Computed values

According to hybrid DFT (HSE06), a substitutional P impurity at the S site (next to 2 Cr and 1 Sb) in chromium antimony trisulfide (CrSbS₃) (Pnma) (1 out of 24) (remark: doubtful: the moment doesn't fit the electron count, so bands are partly filled on this k-mesh) has a calculated widest gap in the density of states around EF of 1.391 eV, a calculated occupied-unoccupied gap of 0.000 eV, a net spin magnetic moment per cell of 24 Bohr magnetons and a largest on-site spin moment of 3.076 Bohr magnetons. As measured, undoped CrSbS3 (Pnma) has a band gap of 0.9 eV (resistivity against temperature).
At the r2SCANh level, a neutral Se-on-S antisite in Ag₂HgGeS₂Se₂ (C2) (calculated in a cell of 32 atoms) shows a calculated widest gap in the density of states around EF of 0.800 eV and a calculated occupied-unoccupied gap of 0.800 eV.
According to TASK, ScBi₂S₄Cl (C2/m) has a calculated widest gap in the density of states around EF of 2.770 eV and a calculated occupied-unoccupied gap of 2.770 eV.
According to HSE06+D3(BJ), HfSn3S5Se3 (Pm) has a calculated widest gap in the density of states around EF of 1.062 eV and a calculated occupied-unoccupied gap of 1.062 eV.
According to r2SCAN+rVV10, MnVP₂O₈F₂ (P1̄) (remark: doubtful: the result may owe much to the strain of another method's geometry) has a calculated widest gap in the density of states around EF of 1.097 eV and a calculated occupied-unoccupied gap of 1.097 eV.
According to DD-RSH-CAM, a substitutional N impurity at the P site in Y₂VPO₈ (I4̄m2) (1 out of 4) has a calculated widest gap in the density of states around EF of 6.203 eV and a calculated occupied-unoccupied gap of 6.203 eV.
According to B3LYP, a neutral Te-on-Sb antisite in antimony telluride iodide (SbTeI) (C2/m) (calculated in a cell of 36 atoms) has a calculated widest gap in the density of states around EF of 1.108 eV, a calculated occupied-unoccupied gap of 1.108 eV, a net spin magnetic moment per cell of 1 Bohr magnetons and a largest on-site spin moment of 0.362 Bohr magnetons. Experiment gives undoped SbTeI (phase not stated) an optical gap of 1.28 eV (in the basal plane, light polarised E perpendicular to c).
At the RS-DDH level, AsP3 (R3) shows a calculated widest gap in the density of states around EF of 1.607 eV and a calculated occupied-unoccupied gap of 1.607 eV.